Calculated properties

Crystal  Space group  System  Method  Remark  Highest-frequency Γ mode without LO–TO splitting [cm^-1]  observed
PtCu$_3$Al$_8$  C222  -  EAM (force field)  without LO-TO splitting  295  -
TiHfO$_4$  Cmmm  in the GeHfO$_4$ lattice  DFT-PBE  without LO-TO splitting  822  -
Ge3Si  P3m1  +2.4% biaxial strain in the (0001) plane, other dimensions held  MACE-MPA-0 (machine-learned potential)  without LO-TO splitting  311  -
β-NiZn  Pm-3m  uniaxial [001] strain of -2.4%  DFT-r2SCAN  without LO-TO splitting  251  -
GaAlAs$_2$  P3m1  -1.6% equibiaxial strain in (0001)  PBE+D3(BJ)  without LO-TO splitting  370  -
ScInN$_2$  P4/mmm  uniaxial [100] strain of -1%  PET-MAD-S 1.6 (machine-learned potential)  without LO-TO splitting  512  -
Fe$_3$In  Pm-3m  -  DFT-PBE  without LO-TO splitting  257  -
Ga8P5N2Sb  R3m  -  PET-OMAD-S (machine-learned potential)  without LO-TO splitting  595  -
In5AlP4As2  Cm  -  DFT-PBEsol  without LO-TO splitting  395  -
ScIn$_3$O$_6$  R3  -  MACE-MPA-0 (machine-learned potential)  without LO-TO splitting  584  -
B2 RuTi  Pm-3m  -  DFT-PBE  without LO-TO splitting  220  -
Hf$_2$Ag  I4/mmm  +3% equibiaxial strain in (001)  DFT-r2SCAN  doubtful: differences from other cells or methods may come from unequal k-meshes, smearings or other settings; without LO-TO splitting  159  -
Au5Sb  R32  -  vdW-DF2  without LO-TO splitting  120  -
alpha-PbO  -  -  PBE+D3(BJ)  without LO-TO splitting  399  -
HfSi$_2$GeO$_8$  P-1  -  MACE-MPA-0 (machine-learned potential)  without LO-TO splitting  852  -
HfWO$_5$  I4mm  -  PET-OMat-S (machine-learned potential)  without LO-TO splitting  991  -
GeBiSbTe4  -  two-dimensional structure, in-plane εxx = εyy = -1%  DFT-PBE  without LO-TO splitting  182  -
Al2NP  R3m  -  PBE+D3(BJ)  without LO-TO splitting  646  -
3R-MoS$_2$  -  uniaxial [11-20] strain of +3.6%  GFN1-xTB (tight binding)  doubtful: it relaxed to a cell whose proportions differ from the given one's by over 8%; without LO-TO splitting  395  unstrained MoS2 (P63/mmc): highest zone-centre phonon 470 cm⁻¹ (300 K, infrared reflectivity)
VTaNb$_2$N$_4$  P4/mmm  -  SevenNet-0 (machine-learned potential)  without LO-TO splitting  477  -
SnGeSiO$_6$  P2  -  MACE-MPA-0 (machine-learned potential)  without LO-TO splitting  1029  -
rock salt ZrN  -  -  DFT-r2SCAN  without LO-TO splitting  488  -
Si$_3$GeSn$_2$  I-4m2  3 GPa  DFT-PBE  without LO-TO splitting  373  -
2H-GaP  -  uniaxial [0001] strain of -1.6%  DFT-PBEsol  without LO-TO splitting  378  unstrained GaP (zincblende, F-43m): highest zone-centre phonon 365 cm⁻¹ (quoted experimental phonon frequency)